Crystal	Symmetry	Theory	Remark	Result	experiment
Rb₂HI	R3̄m	hybrid DFT (HSE06)	-	calculated least direct gap 4.52 eV; calculated band gap with spin-orbit coupling 4.42 eV; calculated least direct gap with spin-orbit coupling 4.45 eV	-
WCa₂BaN₄	Pmn2₁	DFT (r2SCAN)	-	calculated least direct gap 3.01 eV; calculated band gap with spin-orbit coupling 2.96 eV	-
C₉H₁₀ClN₃O	P1̄	r2SCAN+rVV10	-	calculated least direct gap 3.28 eV	-
Pb₃Zn₃PoO₁₄P₂	P321	hybrid DFT (HSE06)	-	calculated least direct gap 3.60 eV; calculated band gap with spin-orbit coupling 3.47 eV; calculated least direct gap with spin-orbit coupling 3.56 eV	-
CrCoRb₂Se₄	Fddd	hybrid DFT (HSE06)	-	calculated least direct gap 1.28 eV	-
Sm₄Na₅Si₄O₁₆F	I4̄	hybrid DFT (HSE06)	4f levels left out	calculated least direct gap 6.51 eV	-
NbSe2Br2	P-1	hybrid DFT (HSE06)	-	calculated least direct gap 1.92 eV; calculated band gap with spin-orbit coupling 1.85 eV	-
AuLa₃SiS₇	P6₃	hybrid DFT (HSE06)	-	calculated least direct gap 2.59 eV; calculated band gap with spin-orbit coupling 2.47 eV; calculated least direct gap with spin-orbit coupling 2.47 eV	-
InIBr₂	P1̄	hybrid DFT (HSE06)	-	calculated least direct gap 3.03 eV; calculated band gap with spin-orbit coupling 2.77 eV; calculated least direct gap with spin-orbit coupling 2.92 eV	-
Ti₅KSe₈	C2/m	hybrid DFT (HSE06)	-	calculated least direct gap 0.72 eV	-
PtK₃H₅	P4/mbm	DFT (r2SCAN)	-	calculated least direct gap 3.82 eV; calculated band gap with spin-orbit coupling 3.44 eV	-
β-NiO₂H₂	-	hybrid DFT (HSE06)	-	calculated least direct gap 4.87 eV	band gap 3.5 eV (powder, UV-Vis diffuse reflectance edge)
Ga₂In₃F₉	R3̄c	DFT (r2SCAN)	-	calculated least direct gap 3.71 eV	-
ZrRbCsO₃	C2/c	hybrid DFT (HSE06)	-	calculated least direct gap 4.94 eV; calculated band gap with spin-orbit coupling 4.94 eV	-
C₁₅H₁₂Cl₂N₂O₂	P1̄	r2SCAN+rVV10	-	calculated least direct gap 2.71 eV	-
C7H15BrN2O	P21	hybrid DFT (HSE06)	-	calculated least direct gap 6.23 eV; calculated band gap with spin-orbit coupling 6.06 eV; calculated least direct gap with spin-orbit coupling 6.10 eV	-